First-principles data

layered perovskite F4K2Ni
functional: LDA+U
largest atomic spin magnetic moment: 1.714 Bohr magnetons
measured: ordered moment = 2 μB (F4K2Ni type, for Ni)

AlGaO3 (R3c, #161), 2.5 GPa
functional: GGA-PBEsol
unit-cell edge length a: 4.872 Å
lattice constant c: 13.14 Å
ρ_calc: 5.337 g/cm3
mean nearest-neighbour distance: 1.878 Å

Al
functional: EAM (force field)
Debye temperature (elastic): 450.9 K
measured: Debye temperature = 428 K (low-temperature value)

AlIrRuTi (P4mm, #99), +3% strain applied along the [001] axis
functional: GGA-PBEsol
lowest zone-center optical phonon frequency (negative if imaginary): 137.8 1/cm

chalcopyrite CuGaSe2, +3% equibiaxial strain in (001)
functional: PET-OMAD-S+D3(BJ) (machine-learned potential)
remark: without LO-TO splitting
highest optical phonon frequency at Γ: 245 1/cm
measured: unstrained CuGaSe2 (chalcopyrite, I-42d): highest zone-centre phonon = 273 cm⁻¹ (single crystal, E mode, Raman)

Pd, +1% strain applied along the [111] axis
functional: PET-OMAD-S (machine-learned potential)
average volume per atom: 14.6 Å³ per atom
measured: unstrained Pd (Fm-3m): volume = 14.71 Å³/atom (diffraction)

Mo2NbS8W (P3m1, #156)
functional: r2SCAN+rVV10
calculated E_g: 0.00 eV

N8Si3Zr3 (R-3m, #166)
functional: GGA-PBE
average volume per atom: 11.2 Å³ per atom

AlGa2InP4 (Amm2, #38), -3% equibiaxial strain in (100)
functional: GGA-PBEsol
remark: doubtful
ε_∞ (isotropic average): 10.15
direction-averaged n(0): 3.186

rock-salt CrN (Fm-3m, #225)
functional: PET-OMat-S (machine-learned potential)
remark: not the ground state
polycrystalline longitudinal sound velocity: 7.827 km/s
polycrystalline shear wave velocity: 4.672 km/s
Debye temperature (elastic): 745.9 K

WNbAlC (P-3m1)
functional: PET-OMat-S (machine-learned potential)
elastic stiffness coefficient c44: 122.4 GPa
ν_H: 0.265
polycrystalline longitudinal sound velocity: 5.851 km/s
polycrystalline shear wave velocity: 3.309 km/s
Debye temperature (elastic): 452.7 K

GeHf2O6 (C222), at 0.5 GPa
functional: GGA-PBEsol
remark: doubtful
harmonic mean of the directional hole effective masses: 2.829 m_e

AlC3InN6 (R3c, #161)
functional: GGA-PBEsol
lowest zone-center optical phonon frequency (negative if imaginary): 69.01 1/cm

Bi3TeSe2 (P-3m1), +3% biaxial strain in the (0001) plane
functional: PET-OMat-S+D3(BJ) (machine-learned potential)
average volume per atom: 31.2 Å³ per atom

Br4GeSr4 (P-43m, #215), lattice parameters set to Ca4GeBr4 values
functional: PET-OMat-S (machine-learned potential)
lowest zone-center optical phonon frequency (negative if imaginary): 28.55 1/cm

Mg5PbSeTe5 (P3m1, #156)
functional: GGA-PBE
formation energy per atom: -0.81 eV/atom